Calculated properties

Crystal; Symmetry; Functional; Mean atomic volume [Å3/atom]; measured
Hf2TiCu4Si4; #71; PET-OMAD-S (machine-learned potential); 14; -
RbNa2SbO4; #23; MACE-MPA-0 (machine-learned potential); 18; -
Ge2Si7C; #160; PBEsol; 19; -
K2TlCl3; #71; MACE-MPA-0 (machine-learned potential); 34; -
Nb2WRuO8; #65; r2SCAN; 11; -
MnCoFe2Pd6Ni6; #107; r2SCAN; 13; -
zinc(II) selenide; #160; HSE06; 23; ZnSe (F-43m): volume = 22.55 Å³/atom (diffraction)
SbAs3Se8; #8; PET-MAD-S 1.6+D3(BJ) (machine-learned potential); 26; -
Ta2Rh3; #43; r2SCAN; 15; -
In2AlGa5B2P10; #8; PET-OMat-S (machine-learned potential); 20; -
Ta3Ru4Al; #123; PET-OMat-S (machine-learned potential); 15; -
Sc4PS2; #63; MACE-MPA-0 (machine-learned potential); 19; -
Ca6Zn5Ga; #65; PET-OMat-S (machine-learned potential); 25; -
NbAu2; #191; r2SCAN; 17; volume = 16.69 Å³/atom (diffraction)
Ti4CoNi3Si4; #6; r2SCAN; 13; -
Nb2RuCo3; R-3m; SevenNet-l3i5 (machine-learned potential); 14; -